Computed values

HSEsol gives anatase TiO2 a theoretical E_g (direct) of 3.860 eV. When TiO2 (I41/amd) is measured, the smallest direct gap is 3.98 eV (anatase, experiment quoted from earlier work).
DFT (PBE) gives GaYN2 (P-4m2) a lowest zone-center optical phonon frequency (negative if imaginary) of 160.7 1/cm.